Computed values

- Sc2S3 [Fddd], gap: G0W0, wavelength: 589, thickness: 500: an independent-particle absorption spectrum (r²SCAN, shifted to G0W0's gap) calculated absorption onset relative to the band gap 0.75 eV, 589 nm refractive index 2.69, birefringence Δn at 589 nm 0.010
- pyrochlore In2Mn2O7, gap: G0W0, wavelength: 589, thickness: 30: an independent-particle absorption spectrum (r²SCAN+rVV10, shifted to G0W0's gap) calculated absorption onset relative to the band gap 1.22 eV, 589 nm refractive index 2.66, birefringence Δn at 589 nm 0.000
- Zn3LuP3 [P63/mmc, #194], gap: HSE06, wavelength: 589, thickness: 500: an independent-particle absorption spectrum (r²SCAN, shifted to HSE06's gap) calculated absorption onset relative to the band gap 1.30 eV, 589 nm refractive index 3.84, birefringence Δn at 589 nm 0.022
- wolframite InTaO4 [P2/c]: an independent-particle absorption spectrum (r²SCAN, shifted to HSE06's gap) calculated absorption onset relative to the band gap 0.21 eV, birefringence Δn at 589 nm 0.068, 589 nm refractive index 2.10
- HgCu2SiTeS3 [Cm, #8], gap: own, wavelength: 589, thickness: 500: r2SCAN calculated absorption onset relative to the band gap 0.11 eV, calculated Kane energy EP of the lowest direct interband transition 1.66 eV, 589 nm refractive index 3.18, birefringence Δn at 589 nm 0.277
- CaHfB2O6 [R-3, #148]: an independent-particle absorption spectrum (r²SCAN, shifted to HSE06's gap) calculated absorption onset relative to the band gap 0.05 eV, birefringence Δn at 589 nm 0.068, 589 nm refractive index 1.77
- barium zinc oxysulfide [Cmcm, #63], gap: HSE06, wavelength: 589, thickness: 500: an independent-particle absorption spectrum (r²SCAN, shifted to HSE06's gap) calculated absorption onset relative to the band gap 0.63 eV, 589 nm refractive index 2.21, birefringence Δn at 589 nm 0.176
- SnWO4 [Pnna], gap: own, wavelength: 589, thickness: 500: r2SCAN calculated absorption onset relative to the band gap 0.12 eV, calculated Kane energy EP of the lowest direct interband transition 0.03 eV, 589 nm refractive index 2.72, birefringence Δn at 589 nm 0.324
- Sr2GaTaO6 [I4/m]: an independent-particle absorption spectrum (r²SCAN, shifted to HSE06's gap) calculated absorption onset relative to the band gap 0.19 eV, birefringence Δn at 589 nm 0.007, 589 nm refractive index 2.03
- TiGeO4 [Cmmm, #65], gap: own, wavelength: 589, thickness: 500: r2SCAN calculated absorption onset relative to the band gap 0.71 eV, calculated Kane energy EP of the lowest direct interband transition 0.00 eV, 589 nm refractive index 2.31, birefringence Δn at 589 nm 0.172
- stannite copper cadmium germanium selenide: an independent-particle absorption spectrum (r²SCAN, shifted to HSE06's gap) calculated absorption onset relative to the band gap 0.02 eV, birefringence Δn at 589 nm 0.207, 589 nm refractive index 3.38
- Al2SiTe [P-3m1, #164]: an independent-particle absorption spectrum (r²SCAN+rVV10, shifted to HSE06's gap) calculated absorption onset relative to the band gap 1.19 eV, birefringence Δn at 589 nm 0.475, 589 nm refractive index 3.68
- α-GeSe [Pnma], gap: HSE06, wavelength: 589, thickness: 500: an independent-particle absorption spectrum (r²SCAN+D4, shifted to HSE06's gap) calculated absorption onset relative to the band gap 0.53 eV, 589 nm refractive index 4.39, birefringence Δn at 589 nm 0.333 [lab value: refractive index = 4.25 (at 589 nm)]
- kesterite-type CZGS, gap: G0W0, wavelength: 248, thickness: 500: an independent-particle absorption spectrum (r²SCAN+rVV10, shifted to G0W0's gap) calculated absorption onset relative to the band gap 0.10 eV, 248 nm refractive index 2.70, birefringence Δn at 248 nm 0.287 [lab value: refractive index = 2.65 (at 886 nm, variable-angle spectroscopic ellipsometry)]
- bismuth(III) oxide [Pccn, #56]: an independent-particle absorption spectrum (r²SCAN, shifted to HSE06's gap) calculated absorption onset relative to the band gap 0.57 eV, birefringence Δn at 589 nm 0.134, 589 nm refractive index 2.26 [lab value: Bi2O3 (monoclinic, P21/c): refractive index = 2.45 (at 589 nm, only one index listed)]
- Zn3TeSe2 [Cc], gap: own, wavelength: 589, thickness: 500: r2SCAN calculated absorption onset relative to the band gap 0.07 eV, calculated Kane energy EP of the lowest direct interband transition 4.15 eV, 589 nm refractive index 2.76, birefringence Δn at 589 nm 0.011
- Ga2GeTe [I-42d, #122], gap: HSE06, wavelength: 589, thickness: 500: an independent-particle absorption spectrum (r²SCAN, shifted to HSE06's gap) calculated absorption onset relative to the band gap 0.10 eV, 589 nm refractive index 4.46, birefringence Δn at 589 nm 0.101
- CdAl4As4Se [R3m]: an independent-particle absorption spectrum (r²SCAN+rVV10, shifted to HSE06's gap) calculated absorption onset relative to the band gap 0.32 eV, birefringence Δn at 589 nm 0.066, 589 nm refractive index 3.05
- chalcopyrite SnMgSb2, gap: HSE06, wavelength: 589, thickness: 500: an independent-particle absorption spectrum (r²SCAN+rVV10, shifted to HSE06's gap) calculated absorption onset relative to the band gap 0.12 eV, 589 nm refractive index 3.65, birefringence Δn at 589 nm 0.300
- NaSi2N3 [Cmc21, #36]: an independent-particle absorption spectrum (r²SCAN, shifted to G0W0's gap) calculated absorption onset relative to the band gap 0.77 eV, birefringence Δn at 589 nm 0.051, 589 nm refractive index 1.90
- InAsS3 [Cmc21, #36], gap: own, wavelength: 1064, thickness: 500: r2SCAN calculated absorption onset relative to the band gap 0.71 eV, calculated Kane energy EP of the lowest direct interband transition 0.39 eV, 1064 nm refractive index 3.19, birefringence Δn at 1064 nm 0.343
- chalcopyrite CdGeP2 [I-42d], gap: own, wavelength: 589, thickness: 500: r2SCAN calculated absorption onset relative to the band gap 0.20 eV, calculated Kane energy EP of the lowest direct interband transition 4.49 eV, 589 nm refractive index 3.79, birefringence Δn at 589 nm 0.039 [lab value: refractive index = 3.15 (chalcopyrite, at 10600 nm), size of the birefringence = 0.0551 (at 850 nm, optically positive, prism)]
- Al3CuAs2Se2 [P-4m2, #115], gap: HSE06, wavelength: 1550, thickness: 500: an independent-particle absorption spectrum (r²SCAN, shifted to HSE06's gap) calculated absorption onset relative to the band gap 0.21 eV, 1550 nm refractive index 2.68, birefringence Δn at 1550 nm 0.040
- CuBe2GaSe4 [I-4]: an independent-particle absorption spectrum (r²SCAN, shifted to HSE06's gap) calculated absorption onset relative to the band gap 0.07 eV
- Mg3Te2Se [Cc, #9]: an independent-particle absorption spectrum (r²SCAN, shifted to HSE06's gap) calculated absorption onset relative to the band gap 0.09 eV, birefringence Δn at 589 nm 0.002, 589 nm refractive index 2.35
- SnZrO4 [Cmmm, #65], gap: own, wavelength: 589, thickness: 500: an independent-particle absorption spectrum (r²SCAN, shifted to PBE0's gap) calculated absorption onset relative to the band gap 0.71 eV, 589 nm refractive index 1.97, birefringence Δn at 589 nm 0.114
- Ga2CaSi2O8 [P-1, #2], gap: HSE06, wavelength: 589, thickness: 500: an independent-particle absorption spectrum (r²SCAN+rVV10, shifted to HSE06's gap) calculated absorption onset relative to the band gap 0.57 eV, 589 nm refractive index 1.64, birefringence Δn at 589 nm 0.026
- TiBaOF4 [Pbcm, #57]: an independent-particle absorption spectrum (r²SCAN, shifted to HSE06's gap) calculated absorption onset relative to the band gap 0.00 eV, birefringence Δn at 589 nm 0.127, 589 nm refractive index 1.76
- GaAcO3 [Pm-3m, #221], gap: HSE06, wavelength: 365, thickness: 500: an independent-particle absorption spectrum (r²SCAN, shifted to HSE06's gap) calculated absorption onset relative to the band gap 0.12 eV, 365 nm refractive index 2.12, birefringence Δn at 365 nm 0.000
- AlZnSbTe [R3m, #160]: an independent-particle absorption spectrum (r²SCAN, shifted to HSE06's gap) calculated absorption onset relative to the band gap 0.21 eV, birefringence Δn at 589 nm 0.104, 589 nm refractive index 3.34
- tetragonal double perovskite barium holmium tantalate, gap: HSE06, wavelength: 589, thickness: 500: an independent-particle absorption spectrum (r²SCAN, shifted to HSE06's gap) (remark: 4f levels left out) calculated absorption onset relative to the band gap 0.18 eV, 589 nm refractive index 2.05, birefringence Δn at 589 nm 0.005
- ordered Ga0.5Al0.5N [P3m1, #156]: an independent-particle absorption spectrum (r²SCAN+rVV10, shifted to HSE06's gap) calculated absorption onset relative to the band gap 0.02 eV, birefringence Δn at 589 nm 0.038, 589 nm refractive index 2.15